Calculated properties

compound; symmetry; experiment; functional; result
cubic PtGeS; No. 198; -; G0W0 from r2SCAN, with spin-orbit coupling where it matters, at 300 K; density-of-states mass of the electrons by G0W0 6.46 mₑ
alpha-quartz SiO2; -; density 2.65 g/cm³ (β-quartz (low-temperature, trigonal), 298 K), cohesive energy 446 kcal/mol, or 6.45 eV per atom (quartz, 298 K); DFT (r2SCAN); "density 2.63 g/cm³; energy above competing phases -351 meV/atom; cohesive energy 6.47 eV/atom"
triclinic Sb2O2ClF; No. 2; -; rev-vdW-DF2; volume 19 Å³/atom
orthorhombic ordered Sn0.5Ge0.5Se0.5S0.5; No. 26; -; derived from AMSET without the carriers' screening of phonons (r2SCAN's bands fitted to HSE06's, with spin-orbit coupling), and from the phonons' Boltzmann equation (r2SCAN+rVV10); peak figure of merit with electrons at 900 K for the lattice scaled from 300 K 1.18
monoclinic Sc2Si4O11; No. 5; -; hybrid DFT (HSE06); calculated band gap 6.5 eV
trigonal ZrSc2N3; No. 164; -; DFT (r2SCAN); "width of the clear window above the lowest plasmon 0.60 eV; width of the hyperbolic range of photon energy 0.09 eV; chroma C* 50; lightness L* 38; redness a* 45; yellowness b* -21"
BeTe; P42/mnm; BeTe (zincblende, F-43m): band gap 2.7 eV; DFT (r2SCAN); calculated band gap 2.3 eV
hexagonal NbTiB4; No. 191; -; DFT-PBEsol; net moment 0.0 μB/atom